Simulation summary

Crystal, Space group, System, Theory, Remark, Result, experiment
L21 MnPd2In, -, "(001) biaxial strain, ε_∥ = +1.5%, ε_⊥ = 0", MACE-MPA-0 (machine-learned potential), -, lowest zone-center optical phonon frequency (negative if imaginary) 101.1 1/cm, -
Zr3Co, Cmcm, -, EAM (force field), doubtful: it relaxed to a cell whose proportions differ from the given one's by over 8%, lowest zone-center optical phonon frequency (negative if imaginary) 73.92 1/cm, -
Sr3In2O5Se, "P4/mmm, #123", keeping the Ba3In2O5Se lattice, DFT (r2SCAN), -, lowest zone-center optical phonon frequency (negative if imaginary) -90.08 1/cm, -
berndtite (stannic sulfide), "P-3m1, #164", uniaxial strain ε = +2.4% along [11-20], rev-vdW-DF2, -, "lowest zone-center optical phonon frequency (negative if imaginary) 182.8 1/cm; κ_l,avg (300 K) 8.318 W/(m K); κ_lat ⊥ c at 300 K 11.44 W/(m K); lattice thermal conductivity κ_L along c at 300 K 2.086 W/(m K); directionally averaged lattice thermal conductivity at 300 K without isotope scattering 8.461 W/(m K)", "SnS2 (P-3m1): thermal conductivity 3.45 W/(m K) (nanostructure, 16 nm, in the basal plane, 295 K, microfabricated thermoelectric measurement platform)"
VNi6Cd, "P4/mmm, #123", -, DFT (r2SCAN), -, lowest zone-center optical phonon frequency (negative if imaginary) 115.6 1/cm, -
YPdCu4, "R3m, #160", -, DFT (r2SCAN), -, lowest zone-center optical phonon frequency (negative if imaginary) 89.93 1/cm, -
WSi3C4, Amm2, -, DFT-PBEsol, -, lowest zone-center optical phonon frequency (negative if imaginary) 110.1 1/cm, -
CaScCu2Ge2, "P-3m1, #164", -, MACE-MPA-0 (machine-learned potential), -, lowest zone-center optical phonon frequency (negative if imaginary) 56.93 1/cm, -
Sn4Ge7Pb, "P3m1, #156", -, DFT-PBEsol, -, lowest zone-center optical phonon frequency (negative if imaginary) 23.36 1/cm, -
InAl4Sb5, I-4, on the lattice of GaAl4Sb5, DFT-PBEsol, -, lowest zone-center optical phonon frequency (negative if imaginary) 60.91 1/cm; direction-averaged optical dielectric constant 12.33; isotropically averaged refractive index n(λ → ∞) 3.511, -
In3AlPAs3, "R3m, #160", uniaxial strain ε = +3% along [1-100], DFT-PBEsol, -, lowest zone-center optical phonon frequency (negative if imaginary) 35.55 1/cm, -
SiC2O4, "C2/c, #15", -, r2SCAN+rVV10, -, lowest zone-center optical phonon frequency (negative if imaginary) -77.30 1/cm, -
palladium monosilicide (PdSi), "P4/nmm, #129", -, AM05, -, lowest zone-center optical phonon frequency (negative if imaginary) 138.0 1/cm, -
Al2Ga2SbAs3, "Pmm2, #25", -, GFN1-xTB (tight binding), -, lowest zone-center optical phonon frequency (negative if imaginary) 11.92 1/cm, -
Ta4CO, C2/m, -, DFT-PBEsol, -, lowest zone-center optical phonon frequency (negative if imaginary) 55.45 1/cm, -
MgCu4Tl, F-43m, -, SG4, -, lowest zone-center optical phonon frequency (negative if imaginary) 90.70 1/cm, -
CsNaMoCl6, "P312, #149", "(0001) biaxial strain, ε_∥ = +2.4%, ε_⊥ = 0", DFT-PBEsol, -, lowest zone-center optical phonon frequency (negative if imaginary) 21.71 1/cm, -
Ti2Rh, "I4/mmm, #139", "(100) biaxial strain, ε = +1%", AM05, -, lowest zone-center optical phonon frequency (negative if imaginary) 174.6 1/cm, -
Au3Ag2, "C2/m, #12", "(001) biaxial strain, ε = +1.2%", DFT-PBEsol, -, lowest zone-center optical phonon frequency (negative if imaginary) 68.12 1/cm, -
LaAuGa2, "R-3m, #166", "(0001) biaxial strain, ε = +1.5%", DFT-PBEsol, -, lowest zone-center optical phonon frequency (negative if imaginary) 73.49 1/cm, -
NbVN, "P31m, #157", -, DFT-PBEsol, -, lowest zone-center optical phonon frequency (negative if imaginary) 173.8 1/cm; phonon-limited in-plane resistivity ρ_ab at 300 K 34.98 micro-ohm cm; phonon-induced electrical resistivity in the c direction at 300 K 27.85 micro-ohm cm; electron-phonon coupling parameter 0.361; 300 K electron mean free path 4.846 nm, -
K3NbO4, "Imm2, #44", keeping the Tl3NbO4 lattice, DFT-PBEsol, -, lowest zone-center optical phonon frequency (negative if imaginary) -109.0 1/cm; direction-averaged optical dielectric constant 2.664; isotropically averaged refractive index n(λ → ∞) 1.632, -
BaFe2PAs, "I4mm, #107", uniaxial strain ε = +1.5% along [100], DFT (r2SCAN), -, lowest zone-center optical phonon frequency (negative if imaginary) 94.98 1/cm, -
ZrSnS3Te, "P3m1, #156", -, r2SCAN+rVV10, -, lowest zone-center optical phonon frequency (negative if imaginary) 22.55 1/cm, -